Calculated properties

With MACE-MPA-0 (machine-learned potential), we obtain for Cd4MnTe5 in Imm2 (remark: without LO-TO splitting) a highest optical phonon frequency at Γ of 171 1/cm. Experimentally, unstrained SnO2 (rutile, P42/mnm) has a highest zone-centre phonon of 779.5 cm⁻¹ (powder, 80 K, Raman spectroscopy). Calculations on tetragonal rutile SnO2 (uniaxial strain ε = -3% along [001]) with DFT-PBEsol (remark: without LO-TO splitting) yield a highest optical phonon frequency at Γ of 740 1/cm. With DFT-PBE, we obtain for rock-salt ScBi in Fm-3m (remark: without LO-TO splitting) a highest optical phonon frequency at Γ of 181 1/cm. In experiments on Si0.5Ge0.5 (diamond-type random alloy, Fd-3m), the highest zone-centre phonon is 490 cm⁻¹ (film, 300 K, Raman scattering). Calculations on SiGe in P3m1 (-1% uniaxial strain along [0001]) with GFN1-xTB (tight binding) (remark: without LO-TO splitting) yield a highest optical phonon frequency at Γ of 435 1/cm. With DFT-PBE, we obtain for ReSTe in F-43m (remark: without LO-TO splitting) a highest optical phonon frequency at Γ of 435 1/cm. Calculations on Hf2NbMoSi4 in Pmmm with PET-OMAD-S (machine-learned potential) (remark: without LO-TO splitting) yield a highest optical phonon frequency at Γ of 372 1/cm. Calculations on PtCuAl3 in P3m1 (under biaxial strain of +2% in the (0001) plane, other dimensions fixed) with DFT-PBE (remark: without LO-TO splitting) yield a highest optical phonon frequency at Γ of 351 1/cm. Calculations on VCoSi in F-43m with DFT-PBEsol (remark: without LO-TO splitting) yield a highest optical phonon frequency at Γ of 373 1/cm. With DFT-PBE, we obtain for Lu2AlN3 in P-3m1 (P = 3 GPa) (remark: without LO-TO splitting) a highest optical phonon frequency at Γ of 641 1/cm. Calculations on TiSi2O6 in C2 (+1.5% biaxial strain in the (001) plane) with PET-MAD-S 1.6 (machine-learned potential) (remark: without LO-TO splitting) yield a highest optical phonon frequency at Γ of 1063 1/cm. With DFT-PBE, we obtain for ordered NiS0.5Se0.5 in P-6m2 (P = 4.5 GPa) (remark: without LO-TO splitting) a highest optical phonon frequency at Γ of 241 1/cm. With PET-OMat-S (machine-learned potential), we obtain for MgCd2SeTe2 in P3m1 (remark: without LO-TO splitting) a highest optical phonon frequency at Γ of 241 1/cm. With DFT (LDA), we obtain for Ge2Ga2S5 in P-3m1 (remark: without LO-TO splitting) a highest optical phonon frequency at Γ of 322 1/cm. Calculations on Al4P3As in P-4m2 (+2.25% biaxial strain in the (001) plane, other dimensions held) with DFT-PBE (remark: without LO-TO splitting) yield a highest optical phonon frequency at Γ of 428 1/cm. With PBE+D3(BJ), we obtain for WSTe in P-6m2 (biaxial ε_∥ = -1.2%, (0001) plane) (remark: without LO-TO splitting) a highest optical phonon frequency at Γ of 410 1/cm. With SevenNet-l3i5 (machine-learned potential), we obtain for Sr2WReO6 in Fm-3m (remark: without LO-TO splitting) a highest optical phonon frequency at Γ of 578 1/cm. Calculations on YAlN2 in P-4m2 with DFT-PBE (remark: without LO-TO splitting) yield a highest optical phonon frequency at Γ of 598 1/cm. Calculations on InGa2Al2P5 in Cm with GFN1-xTB (tight binding) (remark: without LO-TO splitting) yield a highest optical phonon frequency at Γ of 400 1/cm. Measurements on CsCl (Pm-3m) find a highest zone-centre phonon of 101 cm⁻¹ (film, far-infrared transmission). Calculations on rock-salt CsCl (P = 2 GPa) with MS2 (remark: without LO-TO splitting) yield a highest optical phonon frequency at Γ of 125 1/cm. With DFT-PBEsol, we obtain for BaSrBi6 in P4/mmm (remark: without LO-TO splitting) a highest optical phonon frequency at Γ of 118 1/cm. With PET-OMat-S (machine-learned potential), we obtain for W3Ta4 in R3m (remark: without LO-TO splitting) a highest optical phonon frequency at Γ of 172 1/cm. With DFT-PBE, we obtain for MgZn3O4 in P3m1 (-1% uniaxial strain along [0001]) (remark: without LO-TO splitting) a highest optical phonon frequency at Γ of 571 1/cm. With PBE+D3(BJ), we obtain for Cd2HgS2Se in P3m1 (biaxial ε_∥ = -0.8%, (0001) plane) (remark: without LO-TO splitting) a highest optical phonon frequency at Γ of 291 1/cm. With DFT-PBE, we obtain for Mg3ZnO4 in Cmmm (remark: without LO-TO splitting) a highest optical phonon frequency at Γ of 546 1/cm. With DFT-PBE, we obtain for LaLuSe3 in P2_1/m (remark: without LO-TO splitting) a highest optical phonon frequency at Γ of 196 1/cm. Calculations on a sheet of GeSe with DFT-PBEsol (remark: without LO-TO splitting) yield a highest optical phonon frequency at Γ of 236 1/cm. Calculations on cooperite (PtS) (biaxial ε_∥ = -1.5%, (100) plane) with MACE-MPA-0 (machine-learned potential) (remark: without LO-TO splitting) yield a highest optical phonon frequency at Γ of 414 1/cm. With PET-OMat-S (machine-learned potential), we obtain for MgHg3Zn2Te6 in P3m1 (remark: without LO-TO splitting) a highest optical phonon frequency at Γ of 260 1/cm. With PET-OMat-S (machine-learned potential), we obtain for MnFe3Pd2Pt2 in P4mm (remark: without LO-TO splitting) a highest optical phonon frequency at Γ of 244 1/cm. Calculations on MoCo2 in Fd-3m with PET-OMat-S (machine-learned potential) (remark: without LO-TO splitting) yield a highest optical phonon frequency at Γ of 394 1/cm. With DFT-PBE, we obtain for ordered Ge0.75Si0.25 in P-4m2 (remark: without LO-TO splitting) a highest optical phonon frequency at Γ of 380 1/cm. Calculations on Zr3Nb2Cr3N8 in Pm with MACE-MPA-0 (machine-learned potential) (remark: without LO-TO splitting) yield a highest optical phonon frequency at Γ of 500 1/cm.